| crystal | space group | method | remark | magnetic moment per atom [Bohr magnetons per atom] | measured |
|---|---|---|---|---|---|
| FeO₄S | Pnma | r2SCAN+U | in its own antiferromagnetic order | 0.00 | - |
| NbCo3 | P63mc | DFT-PBEsol | - | 0.45 | NbCo3 (C15, Fd-3m): saturation moment per atom = 0.128 μB |
| Heusler Pd₂SnTi | Fm3̄m | r2SCAN+D4 | - | 0.00 | - |
| C15 Laves phase CeIr₂ | - | r2SCAN+rVV10 | - | 0.10 | - |
| CoSc₂ | I4/mcm | r2SCAN+rVV10 | in its own antiferromagnetic order | 0.00 | - |
| 1T-VSe2 | P-3m1 | LAK | - | 0.35 | - |
| Cd₂O₇Re₂ | Fd3̄m | r2SCANh | - | 0.36 | - |
| Na7Co2O6 | C2/c | DFT-PBEsol | in its own antiferromagnetic order | 0.00 | - |
| Ir3Ge7-type Mo₃Sb₇ | - | HSE06+D3 | - | 0.00 | - |
| Ni2VGa | Fm-3m | revPBE | - | 0.00 | - |
| hexagonal GaMnPt | - | MS2 | in its own antiferromagnetic order | 0.00 | saturation moment per atom = 1.05 μB (Ni2In type, powder, magnetometry) |
| spinel CdCr₂Se₄ | Fd3̄m | rVV10 | - | 0.86 | saturation moment per atom = 0.8443 μB (single crystal, 4.5 K, dc saturation magnetization at 60 kOe) |
| L21 AlHfNi₂ | - | optB88-vdW | - | 0.00 | - |
| spinel CdCr2O4 | Fd-3m | vdW-DF3-opt2 | in its own antiferromagnetic order | 0.00 | - |
| CuHgO₆Se₂ | P2₁/c | AM05 | it relaxed far from the starting structure; in its own antiferromagnetic order | 0.00 | - |
| B2 FeTi | - | OFR2 | - | 0.00 | - |
| calcite-type BO₃V | R3̄c | vdW-DF-cx | - | 0.40 | saturation moment per atom = 0.362 μB (single crystal, static magnetisation) |
| marokite (CaMn₂O₄) | - | r2SCAN0 | in its own antiferromagnetic order | 0.00 | - |
| GdO₄V | I4₁/amd | optB88-vdW | in its own antiferromagnetic order | 0.00 | - |
| Ga₄Mn | Im3̄m | vdW-DF-cx | in its own antiferromagnetic order | 0.00 | - |
| lacunar spinel AlS₈V₄ | F4̄3m | r2SCAN+rVV10 | - | 0.38 | - |
| Fe₃P | I4̄ | rev-vdW-DF2 | - | 1.36 | saturation moment per atom = 1.38 μB |
| tetragonal SiU₃ | - | DFT (LDA) | - | 0.00 | - |
| EuOs₄Sb₁₂ | Im3̄ | B3LYP | in its own antiferromagnetic order | 0.00 | saturation moment per atom = 0.353 μB (filled skutterudite, single crystal, printed per Eu) |